[DFT (PBE)] TaWS4, atomically thin sheet, +1.5% uniaxial strain along a shortest lattice vector: cell parameter a = 3.322 angstrom, cell length b = 5.658 angstrom, average nearest-neighbor distance ⟨dNN⟩ = 2.438 angstrom, z_max − z_min of the atomic positions = 3.124 angstrom, distance from tungsten to the closest atom in its first coordination shell = 2.424 angstrom, longest W bond length in the first coordination shell = 2.444 angstrom
[DFT-LDA] Hf3Se5Te, sheet, +0.8% uniaxial strain along a shortest lattice vector: electron affinity χ = 5.18 eV
[DFT (r2SCAN)] Hg4SSeTe2 in P-42m: density ρ = 7.669 g/cm^3, average nearest-neighbor distance ⟨dNN⟩ = 2.680 angstrom, cell parameter a = 6.335 angstrom, unit-cell edge length c = 6.306 angstrom, mean distance between the mercury site and the 4 closest atoms = 2.741 angstrom
[PBE0@PBE] monoclinic strontium carbide, -3% uniaxial strain along [001], other dimensions held: calculated energy band gap = 4.14 eV
[rev-vdW-DF2] Ti2Si3C3Sn2 in P3m1, on the lattice of Pb2Si3C3Sn2: density of states N(E) averaged over approximately EF ± 0.2 eV = 0.813 states/eV per atom, electron spin polarization in an energy window around EF = 14.32 %, largest local magnetic moment (spin contribution) = 0.981 μ_B
[DFT (PBE)] cesium scandium molybdate in P-3m1, -1% uniaxial strain along [1-100]: cell parameter a = 5.842 angstrom, unit-cell edge length c = 8.426 angstrom, density ρ = 3.296 g/cm^3, average nearest-neighbor distance ⟨dNN⟩ = 1.930 angstrom, distance from scandium to the closest atom in its first coordination shell = 2.096 angstrom, longest Sc bond length in the first coordination shell = 2.104 angstrom
[r²SCAN+rVV10] AuO2F6 in P-1, at 4 GPa (remark: doubtful: the average over energy may be far from the value at the Fermi level itself, and can even change the other way): density of states N(E) averaged over approximately EF ± 0.2 eV = 0.703 states/eV per atom
[PET-OMat-S (machine-learned potential)] Cd2Hg2S3Se in P3m1, +1% biaxial strain in the (10-10) plane: lowest optical phonon frequency at Γ (imaginary shown as negative) = 24.50 cm-1
[SevenNet-l3i5 (machine-learned potential)] SnTiO4 in Pmn2_1: formation energy per atom = -2.31 eV/atom
[HSE06@PBE] rubidium lanthanum tantalate in P4/mmm, +2% biaxial strain in the (110) plane: calculated energy band gap = 4.06 eV; vs measured: unstrained RbLaTa2O7 (P4/mmm): band gap = 3.88 eV (powder, diffuse reflectance)
[PET-OMat-S (machine-learned potential)] TlScTe2 in P4/mmm: lowest optical phonon frequency at Γ (imaginary shown as negative) = -122.9 cm-1
[SevenNet-l3i5 (machine-learned potential)] MnFe2Pt4Ni5 in Pmm2, +2% biaxial strain in the (100) plane: cell volume per atom = 13.1 Å³/atom
[DFT-LDA] YSi2 in P6/mmm, +3% biaxial strain in the (0001) plane: cell volume per atom = 18.7 Å³/atom; vs measured: unstrained YSi2 (P6/mmm): volume = 17.71 Å³/atom (diffraction)
[rigid-ion Morse (force field)] scandium aluminate in R3c, +1.6% biaxial strain in the (0001) plane: cell volume per atom = 10.2 Å³/atom; vs measured: unstrained ScAlO3 (Pnma): volume = 9.30 Å³/atom (293 K, diffraction)
[rSCAN] CoFe in Pmm2: cell volume per atom = 11.3 Å³/atom; vs measured: CoFe (Pm-3m): volume = 11.66 Å³/atom (diffraction)
[DFT (r2SCAN)] Ti2NCl in P-6m2 (remark: doubtful: it includes the strain energy of another functional's geometry): formation energy per atom = -1.19 eV/atom
[LDA+U] rhombohedral bismuth ferrite, at 5 GPa (remark: doubtful): hole eff. mass (directional harmonic avg.) = 1.750 m_0
[Stillinger-Weber (force field)] CdZnS2 in Pm: cell volume per atom = 22.2 Å³/atom
[DFT (r2SCAN)] cubic K2SiF6 in Fm-3m, +3% biaxial strain in the (001) plane: cell volume per atom = 14.9 Å³/atom; vs measured: unstrained K2SiF6 (Fm-3m): volume = 14.99 Å³/atom (diffraction)
[PW91] Hg2Mg3S4Se in R3m, -2% biaxial strain in the (0001) plane: hole eff. mass (directional harmonic avg.) = 0.240 m_0, strain-induced change in total energy = 5.633 meV/atom, mean in-plane stress (negative in compression) = -1.764 GPa
[DFT (PBE)] MgZnO2 in Cm, +1.5% uniaxial strain along [001]: cell volume per atom = 12.3 Å³/atom
[DFT (PBE)] B2 ruthenium aluminide: density of states N(E) averaged over approximately EF ± 0.2 eV = 0.819 states/eV per atom, average electron speed at the Fermi level = 5.416 10⁵ m/s, arithmetic mean of the Voigt and Reuss shear moduli = 106.2 GPa, Hill Young's modulus EH = 271.4 GPa, elastic stiffness c11 = 313.4 GPa, elastic stiffness c12 = 148.7 GPa; vs measured: shear modulus = 106 GPa (polycrystal, experimental column of Table 8), Young's modulus = 267 GPa (B2)
[PET-OMat-S (machine-learned potential)] Li2CdSrH6 in P4/mmm: cell volume per atom = 9.9 Å³/atom
[DFT (PBE)] LaPd3Se4 in Pm-3n, -1.5% biaxial strain in the (110) plane: cell volume per atom = 22.3 Å³/atom
[PET-OMat-S (machine-learned potential)] NiFe in Pm-3m: cell volume per atom = 11.4 Å³/atom; vs measured: NiFe (P4/mmm): volume = 11.49 Å³/atom (diffraction)
[DFT (PBEsol)] Ge5SiN8 in Pm: conduction-band effective mass = 0.29 m_0
[DFT-LDA] magnesium molybdate in I4_1/amd: hole eff. mass (directional harmonic avg.) = 3.624 m_0
[PBE+D3(BJ)] W2S3Se in Cm, +1% biaxial strain in the (100) plane: longest S bond length in the first coordination shell = 2.420 angstrom, lattice strain Δd/d0 of the (100) planes = -0.529 %
[HSE06+D3(BJ)-ATM+SOC] zinc blende aluminum antimonide: calculated lowest direct band-gap energy E_dir = 2.088 eV; vs measured: smallest direct gap = 2.3 eV (zincblende, 0 K, at zone centre)
[PBE+D3] CsPbHBr2 in P4/mmm: calculated energy band gap = 0.26 eV
[PET-OMAD-S (machine-learned potential)] Na3PAs2Cl2 in Fmm2: formation energy per atom = -0.66 eV/atom
[DFT (PBE)] Sc2AlN3 in R3: Debye temperature ΘD from the average sound velocity = 593.8 K